| Compound | Symmetry | Case | Functional | Remark | Volume [Å³/atom] | experimental value |
|---|---|---|---|---|---|---|
| BaNiO3 | Pm-3m | - | HSE12s | doubtful | 12.5 | BaNiO3 (P63mc): volume 13.20 Å³/atom (diffraction) |
| Ca₃Nb₂O₈ | No. 166 | - | MS2 | - | 14.5 | - |
| 2H-SnS₂ | No. 164 | - | DFT (LDA) | - | 21.4 | - |
| TiCo₂Al₅ | No. 139 | - | DFT (PBEsol) | - | 13.5 | - |
| Pb₂SnS₃ | No. 71 | initial space group Imm2 | DFT (PBEsol) | - | 25.0 | - |
| SiCl₃ | No. 148 | under 1.5 GPa | HSE06+D3 | - | 26.6 | - |
| Ti₄Mo₃ | No. 8 | (010) in-plane biaxial strain of +2% | DFT (r2SCAN) | - | 16.6 | - |
| C₈H₁₈N₂O₄ | No. 12 | under 2 GPa | HSE06+D3(BJ) | - | 7.4 | C8H18N2O4 (C2/m) at ambient pressure: volume 8.38 Å³/atom (298 K, diffraction) |
| La₆Co₂Pd | No. 162 | P3̄1m site ordering, fraction of unlike pairs = 33% | MACE-MPA-0 (machine-learned potential) | - | 32.7 | - |
| Cu5Al2 | I4/mmm | at 2.5 GPa | DFT (PBEsol) | - | 12.0 | - |
| Ta5Nb3Mn4In4 | I4mm | - | SevenNet-0 (machine-learned potential) | - | 17.5 | - |
| Cs₃PbSb₃ | No. 8 | - | DFT (r2SCAN) | - | 46.3 | - |